{"compound": "ordered GeSe0.75S0.25", "space_group": "Pmn21, orthorhombic", "method": "DFT-r2SCAN", "volume [Å³ per atom]": 23.1}
{"compound": "α-PbO2-type germanium dioxide", "measured": "GeO2 (P42/mnm): volume 9.26 Å³/atom (diffraction)", "method": "r2SCAN+rVV10", "volume [Å³ per atom]": 9.1}
{"compound": "MnNbO4", "space_group": "P-1, triclinic", "method": "DFT-r2SCAN", "volume [Å³ per atom]": 11.0}
{"compound": "AgZn2BO4", "space_group": "I-42m, tetragonal", "method": "r2SCANh", "volume [Å³ per atom]": 10.3}
{"compound": "Pd4AgGa", "space_group": "C2/m, monoclinic", "method": "DFT-r2SCAN", "volume [Å³ per atom]": 15.2}
{"compound": "Hf4Bi3Te", "space_group": "Pmmn", "method": "DFT-r2SCAN", "volume [Å³ per atom]": 27.0}
{"compound": "CaAgBi2", "space_group": "I4/mmm, tetragonal", "method": "DFT-r2SCAN", "volume [Å³ per atom]": 27.4}
{"compound": "MnZrO3", "space_group": "R3c, rhombohedral", "method": "r2SCAN+U", "volume [Å³ per atom]": 12.2}